First-principles data

Calculations on CsAgBr2 (Cmcm, #63) with at 0 K, the Pockels tensor yield a largest clamped Pockels coefficient r of 0.00 pm/V, a largest clamped n³r over the permittivity along the field of 0.00 pm/V and a clamped n³r in the best direction of 0.0 pm/V.
With HSE06, we obtain for KSbTe2 (Fd-3m, #227) a calculated band gap of 1.37 eV.
Calculations on KCu4P2 (R-3m, #166) with r²SCAN+rVV10 yield a calculated band gap of 0.00 eV.
Calculations on Hf2SiAsTe2 (P-4m2, #115) with r²SCAN yield a calculated band gap of 0.00 eV.
With r²SCAN+rVV10, we obtain for PbAl3Te4 (R-3m, #166) a formation energy of -0.39 eV per atom.
Calculations on TaTc6Ga (I4/mmm, #139) with r²SCAN yield a formation energy of -0.07 eV per atom.
With HSE06, we obtain for CdSb2S3Br2 (P-3m1, #164) a calculated band gap of 1.11 eV.
Calculations on dibromine monoxide (Br2O) (Pna21, #33) with HSE06 yield a calculated least direct gap of 2.67 eV.
Calculations on LiZrSiAs (P4/nmm, #129) with r²SCAN yield a phonon-limited resistivity at 300 K along the best direction in r2SCAN of 13.05 μΩ cm, a ratio of the highest to the lowest resistivity by direction in r2SCAN of 6.43, a phonon-limited resistivity at 77 K by Ziman's formula in r2SCAN of 1.55 μΩ cm, a rise of the phonon-limited resistivity with temperature at 300 K in r2SCAN of 0.41 % per K, a Drude lifetime of the electrons at 300 K in r2SCAN of 23.0 fs and a plasma energy in r2SCAN of 3.42 eV.
Calculations on SrNiIn2 (Cmcm, #63) with r²SCAN yield a formation energy of -0.41 eV per atom.
With r²SCAN, we obtain for Na2NbSbO6 (P21/c, #14) a density of 5.13 g/cm³, an energy above competing phases of 11 meV/atom and a cohesive energy of 5.07 eV/atom.
With r²SCAN, we obtain for LiNiAl2 (R-3m, #166) a net magnetic moment of 0.00 μB per atom.
With r²SCAN+rVV10, we obtain for Tl3AsTe3 (P1, #1) a density of 7.50 g/cm³, an energy above competing phases of 42 meV/atom and a cohesive energy of 2.71 eV/atom.
With r²SCAN+rVV10, we obtain for RbNa(BH4)2 (R-3m, #166) a density of 1.72 g/cm³, an energy above competing phases of 18 meV/atom and a cohesive energy of 3.18 eV/atom.
Calculations on Sr2HfZrO6 (P21/m, #11) with G0W0@r²SCAN yield a least direct gap by G0W0 from r2SCAN of 6.22 eV and an excess of the least direct gap over the band gap by G0W0 from r2SCAN of 0.05 eV.
Calculations on NbMoO5Cl (Cm, #8) with r²SCAN+rVV10 yield a density of 4.33 g/cm³, an energy above competing phases of 68 meV/atom and a cohesive energy of 5.80 eV/atom.
With PBE, we obtain for CaSiP (P-6m2, #187) a formation energy of -0.42 eV per atom.
Calculations on strontium hydride (SrH2) (Fm-3m, #225) with r²SCAN+rVV10, averaged at 300 K yield a mean hole mass of 0.38 mₑ.
With r²SCAN+rVV10, we obtain for potassium tetrachloropalladate(II) (K2PdCl4) (P4/mmm, #123) a formation energy of -1.66 eV per atom. As measured, K2PdCl4 (P4/mmm) has a formation enthalpy of -1110 kJ/mol (298.15 K, National Bureau of Standards selected thermochemical value).
Calculations on LiAlSiS4 (I-4) with PBEsol yield a calculated band gap of 2.26 eV.
Calculations on ZrBeSi (P63/mmc, #194) with isotropic Eliashberg theory in r²SCAN yield a superconducting temperature by isotropic Eliashberg theory in r2SCAN of 0.0 K.
Calculations on Cs2AgScCl6 (Fm-3m, #225) with r²SCAN+rVV10 yield a net magnetic moment of 0.00 μB per atom.
With PBEsol, we obtain for NiPdSi (P-62m, #189) a resistivity at 300 K of 18.8 μΩ cm.
With r²SCAN+D4, we obtain for Hf2GeN2I4 (Amm2, #38) a formation energy of -1.17 eV per atom.
Calculations on Cs3YF6 (I4/mmm, #139) with r²SCAN+rVV10 yield a formation energy of -3.53 eV per atom.
With r²SCAN+D4, we obtain for gamma-silver iodide a formation energy of -0.28 eV per atom. Experiment gives it a formation enthalpy of -14.91 kcal/mol, or -0.3233 eV/atom (zinc blende (γ)).
With DD-r²SCANH with spin-orbit coupling, we obtain for CsKCl2F2 (I4mm, #107) an excess of the least direct gap over the band gap by DD-r2SCANH of 0.00 eV.
Calculations on CsHBr2 (P4/mmm, #123) with PBEsol yield a density of 3.33 g/cm³.
Calculations on barium indium tantalate (Ba2InTaO6) (Fm-3m, #225) with r²SCAN yield a hole mass in the heaviest direction of 2.14 mₑ, a holes' distance to the next band at their edge of 0.00 eV, an electrons' least distance to the next band, among the states near their edge of 0.00 eV and a holes' least distance to the next band, among the states near their edge of 0.00 eV.
With derived from harmonic phonons (r²SCAN+U, with PBE+U's Born charges), we obtain for CuCrF6 (R-3, #148) a harmonic heat capacity per volume at 298 K by r2SCAN+U of 3.04 MJ/(m³·K).
Calculations on LaBe2Al (R3m, #160) with r²SCAN yield a net magnetic moment of 0.05 μB per atom.
With r²SCAN+rVV10, we obtain for KCrTe3 (Cmcm) (remark: the magnetic order is undecided) a largest atomic moment of 3.07 μB, a magnetisation of 0.22 T, a size of the spin polarisation at Fermi level of 78 % and a lead of parallel spins over the best other order of 0.0 meV per magnetic atom.